First-principles data

[DFT (PBE)] Mg2PbSn2S5 in I4/mmm: volume = 23.1 Å³/atom
[MACE-MPA-0 (machine-learned potential)] Co2AgAu in P-6m2, +0.75% uniaxial strain along [1-100]: volume = 14.9 Å³/atom
[LAK] TaNbO4 in P21/c: volume = 12.1 Å³/atom
[PBE+U] RbK3VO4 in P-1: volume = 20.0 Å³/atom
[PW91] AgCuNiSn in F-43m, biaxially strained by +0.5% in the (001) plane: volume = 15.5 Å³/atom
[DFT (PBEsol)] PtGe3Se3Te in P4/mmm, under uniaxial strain of +1% in the [110] direction: volume = 21.0 Å³/atom
[DFT (PBEsol)] Mg3Zn5S7Se in P3m1, biaxially strained by -2% in the (11-20) plane: volume = 20.4 Å³/atom
[DFT (PBE)] GeSc2S2Te2 in Imm2: volume = 27.6 Å³/atom
[DFT (PBEsol)] Cd2SeS in P-4m2: volume = 26.5 Å³/atom
[MACE-MPA-0 (machine-learned potential)] MnPtAgPb in F-43m: volume = 18.6 Å³/atom
[DFT (r2SCAN)] Sr2NbWO6 in P4/m, at a pressure of 8 GPa: volume = 12.4 Å³/atom
[AM05] Na2ClBr in Amm2: volume = 27.1 Å³/atom
[DFT-LDA] AgTe3 in Im-3m, under uniaxial strain of -1.5% in the [111] direction: volume = 26.7 Å³/atom; vs measured: unstrained AgTe3 (R3m): volume = 28.44 Å³/atom (diffraction)
[DFT (PBEsol)] WMoC2 in P63/mmc: volume = 10.3 Å³/atom
[MACE-MPA-0 (machine-learned potential)] LaBN2 in P-1, biaxially strained by -1.5% in the (010) plane: volume = 12.8 Å³/atom; vs measured: unstrained LaBN2 (P-1): volume = 12.64 Å³/atom (diffraction)
[DFT (PBEsol)] Sn3SiGe4 in Cm, under uniaxial strain of -1.5% in the [010] direction: volume = 26.6 Å³/atom
[DFT (PBEsol)] SrCuZnGe2 in I-4m2, biaxially strained by +0.75% in the (001) plane: volume = 18.8 Å³/atom
[SevenNet-l3i5 (machine-learned potential)] CuZnSSe in P3m1, biaxially strained by -2% in the (10-10) plane: volume = 20.1 Å³/atom
[PET-OMat-S (machine-learned potential)] Ga3Al4P2As5 in Cm, biaxially strained by -2% in the (010) plane: volume = 22.2 Å³/atom
[DFT (PBE)] BaAl4 in I4/mmm: volume = 23.6 Å³/atom
[DFT-LDA] In4Te2SeS in P3m1, P3m1 ordered phase, 0% dissimilar pairs: volume = 30.4 Å³/atom
[EAM (force field)] TaW in P2/m, under uniaxial strain of -0.5% in the [100] direction: volume = 16.8 Å³/atom
[DFT (PBE)] ZnCu2 in I4/mmm, biaxially strained by -1% in the (001) plane: volume = 12.7 Å³/atom
[DFT (PBEsol)] PtCdInZn in P4mm: volume = 17.7 Å³/atom